lead hafnium rhenium oxide Pb2HfReO6 (C2/m, no. 12), (111)-oriented surface by r²SCAN => VBM depth below vacuum 3.8 eV
R-niobium pentoxide (C2/m, no. 12) by r²SCAN => bulk modulus K 159 GPa
indium thorium molybdenum nitride InThMo2N5 (Pm, no. 6) by r²SCAN => enthalpy of formation -0.7 eV per atom
CoBrF (Pmn21) by r²SCAN+rVV10 => maximum local magnetic moment 2.50 μB, saturation magnetization 0.00 T, FM stabilisation energy against the most favourable competing order -13 meV per magnetic atom
SrNb2 (Pmma) by r²SCAN => enthalpy of formation 0.1 eV per atom
RbLu(SO4)2 (P2/c, no. 13) by HSE06 => calculated energy band gap 8.0 eV
MnFe2Pd intermetallic (Pmma, no. 51) by r²SCAN => calculated energy band gap 0.0 eV
niobium nickel silicide NbNiSi (Cmcm, no. 63), (110)-oriented surface by r²SCAN => γ_surf 2.6 J/m^2
copper ruthenium oxide Cu2RuO5 (P2_1, no. 4) by r²SCAN => enthalpy of formation -0.8 eV per atom
CsTi2BiTe (I4mm), (001) surface by r²SCAN => γ_surf 0.3 J/m^2
NbSe3 (P21/m), no spin by r²SCAN+rVV10 => mass density 6.41 g/cm3, cohesive energy (E_coh) 4.49 eV per atom, DOS at the Fermi level 0.30 per eV per atom; vs expt.: NbSe3 (monoclinic, Pm): density = 6.406 g/cm³
Ba4As2Te (I-42d, no. 122) by GLLB-SC => calculated difference between the direct and fundamental band gaps (GLLB-SC) 0.00 eV
BaSn2AsN (C222_1, no. 20) by r²SCAN => mass density 5.43 g/cm3, energy relative to the most stable decomposition products 195 meV per atom, cohesive energy (E_coh) 3.61 eV per atom
W2SiO6 (P-3m1) by r²SCAN => enthalpy of formation -2.3 eV per atom
Co2Al (Pnma) by r²SCAN => average volume per atom 12 Å³ per atom
FeNi4 intermetallic (I4/m, no. 87) by r²SCAN => magnetisation μ_0M computed with the r²SCAN functional 1.26 T, μ0H_a (r2SCAN, self-consistent) 1.0 T, self-consistent r2SCAN energy-product limit 316 kJ/m³, self-consistent r2SCAN magnetic hardness parameter 0.62
barium cobalt iron nitride Ba4CoFeN4 (P6_3/m, no. 176) by r²SCAN => calculated energy band gap 0.2 eV
Ta5Ni6Sn6 intermetallic (Cm, no. 8), (11-1)-oriented surface, nonmagnetic calculation by r²SCAN => γ_surf 2.0 J/m^2
Zn4BeO5 (R-3m) by r²SCAN => mass density 5.79 g/cm3, energy relative to the most stable decomposition products 251 meV per atom, cohesive energy (E_coh) 4.04 eV per atom
MoReOs6 intermetallic (P-6m2, no. 187) by r²SCAN => elastic shear modulus 252 GPa, E 625 GPa
TiP2S6 (Fdd2) by r²SCANh => average volume per atom 26 Å³ per atom; vs expt.: volume = 24.13 Å³/atom (diffraction)
ZnAl2SiO6 (P2_1/c, no. 14) by r²SCAN => average volume per atom 10 Å³ per atom
Mg3Be4CO2N2 (R-3m, no. 166), pH: 7 by a Pourbaix diagram (r²SCAN, with tabulated energies of ions and oxides) => aqueous decomposition free energy ΔG_pbx at 1.23 V and pH 7 2.62 eV per atom, fraction of atoms, not counting oxygen and hydrogen, that pass into solution or the gas phase at pH 7 and a potential of 1.23 V 60 %, PBR based on oxygen-containing solid products (pH 7, 1.23 V) 0.6
W4Al (I4/m) by r²SCAN => mass density 16.18 g/cm3, energy relative to the most stable decomposition products 61 meV per atom, cohesive energy (E_coh) 7.10 eV per atom, DOS at the Fermi level 0.44 per eV per atom
iron palladium telluride FePd2Te2 (P2_1/m, no. 11) by r²SCAN => mass density 8.38 g/cm3, energy relative to the most stable decomposition products 43 meV per atom, cohesive energy (E_coh) 3.74 eV per atom, DOS at the Fermi level 0.45 per eV per atom
strontium molybdenum oxide Sr2Mo2O7 (R3m, no. 160) by r²SCAN => maximum local magnetic moment 0.60 μB, saturation magnetization 0.16 T, magnitude of the spin polarisation of the Fermi-level density of states 100 %, FM stabilisation energy against the most favourable competing order 10 meV per magnetic atom
Hf3SiC2 (P6_3/mmc, no. 194), (10-10)-oriented surface by r²SCAN => WF 3.4 eV
Cu3SF (P31c, no. 159) by r²SCAN+rVV10 => average volume per atom 14 Å³ per atom
La2Co4Cu5Ag intermetallic (C2/m, no. 12) by r²SCAN => calculated energy band gap 0.0 eV
sodium calcium selenide NaCa2Se (P4/nmm, no. 129) by r²SCAN => enthalpy of formation -1.1 eV per atom
Sr4Ga6O9Cl8 (R-3, no. 148) by r²SCANh => total magnetic moment per atom 0.0 μB/atom
Mn3Ir7Al6 intermetallic (P4mm, no. 99) by r²SCAN => bulk modulus K 212 GPa